First-principles data

Hf2VCN2 (space group Imm2), -1.5% biaxial strain in the (010) plane / PET-OMAD-S (machine-learned potential) (remark: not the ground state) / mean atomic volume 10 Å3/atom
tetragonal NbFePb2O6 (space group #123), biaxially strained by +0.5% in the (100) plane / PBE / mean atomic volume 13 Å3/atom
MgZnSn2O6 (space group R3) / SevenNet-l3i5 (machine-learned potential) / mean atomic volume 12 Å3/atom
rhombohedral CaSiO3 (space group #167) / MACE-MPA-0 (machine-learned potential) / mean atomic volume 9 Å3/atom; vs experiment: CaSiO3 (P-1): volume = 12.56 Å³/atom (diffraction)
rhombohedral Al2Zr5C3 (space group #166), [11-20] axis strained uniaxially by -3% / r2SCAN / mean atomic volume 16 Å3/atom
tetragonal V3C2F (space group #115), biaxially strained by -1.2% in the (001) plane / PET-OMat-S (machine-learned potential) / mean atomic volume 11 Å3/atom
orthorhombic CdPb3Te4 (space group #74), biaxially strained by -0.8% in the (100) plane / LDA / mean atomic volume 30 Å3/atom
tetragonal SnTaBa2O6 (space group #123), biaxially strained by +2.4% in the (001) plane / PBEsol / mean atomic volume 15 Å3/atom
tetragonal AgLuSSe (space group #109) / r2SCAN / mean atomic volume 22 Å3/atom
tetragonal V2AgLaO6 (space group #123), P = 2 GPa / PET-OMat-S (machine-learned potential) / mean atomic volume 12 Å3/atom
tetragonal BiMgRb (space group #129) / revTPSS / mean atomic volume 36 Å3/atom
high quartz (SiO2), biaxially strained by +4.5% in the (0001) plane / PBE / mean atomic volume 14 Å3/atom; vs experiment: unstrained SiO2 (P6222): volume = 13.23 Å³/atom (diffraction)
MnFe2 (space group Fmmm) / PBE / mean atomic volume 11 Å3/atom
tetragonal Pd6PtCo7 (space group #123), P = 8 GPa / PBEsol / mean atomic volume 12 Å3/atom
monoclinic GaSb3Se2Te4 (space group #6) / PET-OMat-S+D3(BJ) (machine-learned potential) / mean atomic volume 28 Å3/atom
orthorhombic Al5N2P3 (space group #44) / MACE-MPA-0 (machine-learned potential) / mean atomic volume 16 Å3/atom
In3GaTe2Se2 (space group P3m1), +0.8% uniaxial strain along [11-20] / SevenNet-l3i5+D3(BJ) (machine-learned potential) / mean atomic volume 31 Å3/atom
hexagonal Ru3LaSi2 (space group #191), biaxially strained by +4.5% in the (0001) plane / optB86b-vdW / mean atomic volume 17 Å3/atom; vs experiment: unstrained Ru3LaSi2 (P63/m): volume = 16.55 Å³/atom (diffraction)
monoclinic NbTiAs2Cl2 (space group #10) / SevenNet-l3i5 (machine-learned potential) / mean atomic volume 21 Å3/atom
orthorhombic AlGaAsSb (space group #25) / LDA / mean atomic volume 25 Å3/atom
monoclinic V4NiCoO12 (space group #5) / PBE+U / mean atomic volume 14 Å3/atom
D022 Ni3V / PBEsol / mean atomic volume 11 Å3/atom; vs experiment: volume = 11.14 Å³/atom (diffraction)
Heusler AlMn2V / PBEsol (remark: doubtful) / mean atomic volume 12 Å3/atom
HfZrSi2O8 (space group I-4) / MACE-MPA-0+D3(BJ) (machine-learned potential) / mean atomic volume 10 Å3/atom